CeRhIn (P-62m): calculated and measured properties

Lattice constant c. Calculations give 3.941 Å with DFT-r2SCAN. In the lab it is 4.055 Å.

Lattice constant a. Calculations give 7.576 Å with DFT-r2SCAN. Experiment gives 7.547 Å (Fe2P type) and 7.552 Å.